crystal; symmetry; case; functional; remark; result; measured
cubic BAs; F-43m; neutral vacant As site, simulation box of 32 atoms; DFT (PBEsol); -; "net spin moment of the cell 1 μB; largest spin moment on one atom 0.040 μB"; -
ZrTiO4; I-4m2; (100) surface, 7.7 Å film; DFT-LDA; -; ionization energy 7.08 eV; -
Ga1 In3 Se2 Te2; P3m1; Cl atom occupying a Se lattice site (next to 3 Ga), on 1 of 8 sublattice sites; PBE+D4; doubtful: the moment doesn't fit the electron count, so bands are partly filled on this k-mesh; "net spin moment of the cell 0.556 μB; largest spin moment on one atom 0.054 μB"; -
β-Ge3N4; P6_3/m; (0001) facet, t_film = 7.7 Å; DFT (PBEsol); -; surface energy 2.17 J/m2; -
Al1 Mo1 Ti2; Fm-3m; (110) facet, t_film = 4.4 Å; PET-OMAD-S (machine-learned potential); -; surface energy 2.09 J/m2; -
In1 N1; -; (110) slab, thickness ~11 Å, Ga replacing the outermost In atoms; HSE06@PBE; -; calculated band gap 0.93 eV; -
chalcopyrite ZnSnAs2; -; -; r2SCAN meta-GGA; -; calculated band gap 0.33 eV; band gap = 0.73 eV (chalcopyrite, 300 K)
Ge7 Pb1; Pmm2; -; r2SCAN meta-GGA; -; "lattice constant a 4.111 Å; lattice constant b 8.257 Å; lattice constant c 5.864 Å"; -
Mo1 Se4 W1; Pmma; -; PBE+D3(BJ); -; hole mass (harmonic mean over directions) 0.900 m_e; -
Ag3 As2 Ca3 P1; P-6; -; DFT (PBEsol); -; energy of formation -0.81 eV/atom; -
Cd1 Pt3; Pm-3m; (111) facet, t_film = 6.9 Å; SevenNet-l3i5 (machine-learned potential); -; surface energy 1.25 J/m2; -
Ge4 Ir3 La2 Mn3; P2/m; -; WC; -; "density of states within about 0.4 eV of the Fermi level 0.633 states/eV per atom; spin polarisation near the Fermi level -43.57 %; largest spin moment on one atom 2.521 μB"; -
rock-salt ScN; -; C atom occupying a N lattice site, on 1 of 16 sublattice sites; DFT (PBE); -; "lattice constant a 4.529 Å; mean distance from the doped site to its 6 nearest neighbours 2.278 Å; change in volume per atom 0.730 %"; -
hexagonal Y2O2S; -; (11-20) facet, t_film = 7.6 Å; HSE06@PBE; -; ionization energy 5.33 eV; -
Nb3 S7 Se1 W1; P3m1; -; PBE+D3(BJ); -; "lattice constant a 3.276 Å; lattice constant c 24.13 Å"; -
Pt1 Sn1 Te4; Imma; (110) facet, t_film = 11.4 Å; PET-MAD-S 1.6 (machine-learned potential); -; surface energy 0.32 J/m2; -
Ge1 Li1 Na1 O6 Te1; R3; -; DFT (PBEsol); -; "shear modulus (Hill average) 34.31 GPa; Young's modulus (Hill average) 84.20 GPa; elastic constant C11 231.5 GPa; elastic constant C12 91.77 GPa; elastic constant C13 8.50 GPa; elastic constant C33 26.12 GPa"; -
Na2 Te4 Zn3; P-43m; -; DFT (PBEsol); doubtful; mean electronic relative permittivity 8.017; -
cubic Sc2O3; Ia-3; neutral vacant O site, simulation box of 40 atoms; HSEsol; -; "calculated widest gap near the Fermi level 3.715 eV; calculated gap between filled and empty levels 1.792 eV"; undoped Sc2O3 (cubic, Ia-3): band gap = 6.0 eV
CuAu-I InAlAs2; -; Ge atom occupying an Al lattice site, 1-in-8 doping, with +3% equibiaxial strain parallel to (001); MACE-MPA-0 (machine-learned potential); -; substitution energy 1.35 eV; -
cinnabar CdTe; P3_121; -; Stillinger-Weber (force field); -; volume 32.5 Å³/atom; CdTe (F-43m): volume = 34.01 Å³/atom (diffraction)
Al5 As1 P4; R3m; -; LAK; -; calculated band gap 2.03 eV; -
zinc-blende MgSe; F-43m; -; PBE+D3; -; energy of formation -1.21 eV/atom; MgSe (phase not stated): formation enthalpy = -272.9 kJ/mol
Al1 Ni1; P2_13; (001) facet, t_film = 4.6 Å; DFT (PBE); -; work function 4.50 eV; Al1 Ni1 (CsCl structure (B2), Pm-3m): work function = 4.81 eV ((110) face, photoemission low-energy cutoff)
C3 Nb2 Ta2; R3m; (11-20) facet, t_film = 6.2 Å; DFT (PBEsol); -; "mean distance to the nearest neighbour 2.076 Å; distance between the film's outermost nuclei 4.633 Å; shortest distance between two atoms 2.022 Å"; -
Ge1 Ir1 Pt1 Si1; Pmc2_1; (010) facet, t_film = 12.2 Å; r2SCAN+SOC; -; work function 4.87 eV; -
CoAg; P-6m2; -; r2SCAN meta-GGA; -; net moment 0.88 μB/atom; -
Ge1 Se1; -; nanosheet; vdW-DF-cx; -; ionization energy 4.70 eV; -
tetragonal gamma-LiAlO2; -; (001) facet, t_film = 4.7 Å; HSE06@PBE; -; ionization energy 7.36 eV; -
Ir1 Pd2; P-3m1; Cu atom occupying an Ir lattice site, on 1 of 9 sublattice sites; DFT (PBE); -; substitution energy -0.15 eV; -
rhombohedral WS2; -; nanosheet, 1-layer; DFT-LDA; doubtful; mean electron mass 0.33 m_e; -
O6 Pb2 Sn1 Ti1; Amm2; neutral Sn on the Pb site, 30-atom supercell, elemental reference states; DFT-LDA; -; defect formation energy 0.13 eV; -